DFT results

Q: What does r2SCAN give for X2-Y$_2$SiO$_5$?
A: The volume is 13.4 Å³/atom.
Measurements on Y2SiO5 (C2/c) find a volume of 13.83 Å³/atom (diffraction).

Q: What does PBEsol give for Ba5Au4 (Cmce)?
A: The volume is 33.9 Å³/atom.

Q: What does r2SCAN give for Pt1 Tm3 (Pnma, orthorhombic)?
A: The volume is 26.0 Å³/atom.

Q: What does r2SCAN give for Zr5BSb3 (P63/mcm)?
A: The volume is 20.1 Å³/atom.

Q: What does r2SCAN give for Ni2GaS3 (Cc)?
A: The volume is 17.7 Å³/atom.

Task: estimate the r2SCAN result for ordered W$_{0.5}$Mo$_{0.5}$B (Amm2, orthorhombic).
Answer: volume 10.3 Å³/atom

Q: What does PBE0 give for orthorhombic perovskite SrZrO$_3$ (Pnma, orthorhombic)?
A: The volume is 13.8 Å³/atom.
In the lab, it shows a volume of 13.79 Å³/atom (diffraction).

Task: estimate the r2SCAN result for Ge1 N1 Sr1 (P4/nmm, tetragonal).
Answer: volume 18.6 Å³/atom

Q: What does r2SCAN give for Ca1 Pd1 Sn2 (Cmcm, orthorhombic)?
A: The volume is 23.2 Å³/atom.

Task: estimate the r2SCAN result for Co4 Ni1 Zr5 (P4/mmm, tetragonal).
Answer: volume 16.5 Å³/atom

Q: What does r²SCAN+rVV10 give for O6 Pt3 Zn1 (Cmmm, orthorhombic)?
A: The volume is 11.1 Å³/atom.

Task: estimate the r2SCAN result for Sb2 Sn1 Te4 (R$\bar{3}$m, rhombohedral).
Answer: volume 33.6 Å³/atom
Experiment gives Sb2 Sn1 Te4 (R-3m) a volume of 31.94 Å³/atom (diffraction).

Q: What does HSE06+D3 give for In1 Sb3 Te6 (R3m, rhombohedral)?
A: The volume is 29.9 Å³/atom.

Q: What does r²SCAN+rVV10 give for Co2 Er5 Te2 (Cmcm, orthorhombic)?
A: The volume is 23.6 Å³/atom.

Task: estimate the r²SCAN+rVV10 result for Au1 Ni1 Sn2 (P$\bar{3}$m1, trigonal).
Answer: volume 19.3 Å³/atom

Q: What does r²SCAN+rVV10 give for I1 La1 Ni1 (P$\bar{3}$m1, trigonal)?
A: The volume is 29.4 Å³/atom.

Q: What does r²SCAN+rVV10 give for BiSb4S8 (F-43m)?
A: The volume is 28.0 Å³/atom.

Q: What does r2SCAN give for TaFePt6 (P4/mmm)?
A: The volume is 15.2 Å³/atom.

Q: What does r2SCAN give for Al5 Ni2 Sr1 (Immm, orthorhombic)?
A: The volume is 17.4 Å³/atom.

Task: estimate the r2SCAN result for Ge1 Ni2 Sc1 (P6$_3$/mmc, hexagonal).
Answer: volume 14.1 Å³/atom

Q: What does r2SCAN give for ScTi2N3 (P-3m1)?
A: The volume is 10.0 Å³/atom.

Task: estimate the r2SCAN result for Mn2 N1 Zn1 (Cmcm, orthorhombic).
Answer: volume 11.8 Å³/atom

Q: What does r2SCAN give for Bi4 Cu3 La3 (I$\bar{4}$3d, cubic)?
A: The volume is 25.6 Å³/atom.

Task: estimate the r2SCAN result for Ag5 Pd1 (Cmmm, orthorhombic).
Answer: volume 16.9 Å³/atom

Q: What does r²SCAN+rVV10 give for Nd5Sb3 (P63/mcm)?
A: The volume is 30.3 Å³/atom.

Task: estimate the r2SCAN result for Ge2 Pt1 (Fm$\bar{3}$m, cubic).
Answer: volume 18.1 Å³/atom
When Ge2 Pt1 (Pnnm) is measured, the volume is 17.39 Å³/atom (diffraction).

Q: What does HSE06+D3 give for Cu1 P2 (P2$_1$/c, monoclinic)?
A: The volume is 15.4 Å³/atom.
Experiment gives it a volume of 16.14 Å³/atom (diffraction).

Q: What does r2SCAN give for Pb5Zr2Ti3O15 (Cm)?
A: The volume is 13.6 Å³/atom.

Task: estimate the r2SCAN result for Nb3C (Pmmn).
Answer: volume 15.3 Å³/atom

Q: What does r²SCAN+U give for As1 Ni1 O4 Rb1 (R$\bar{3}$, rhombohedral)?
A: The volume is 15.4 Å³/atom.

Task: estimate the r2SCAN result for Hf2 Rh1 Ta2 (I4/mmm, tetragonal).
Answer: volume 18.3 Å³/atom

Q: What does r2SCAN give for coesite (SiO$_2$) (C2/c, monoclinic)?
A: The volume is 11.5 Å³/atom.
When SiO2 (C2/c) is measured, the volume is 12.71 Å³/atom (diffraction).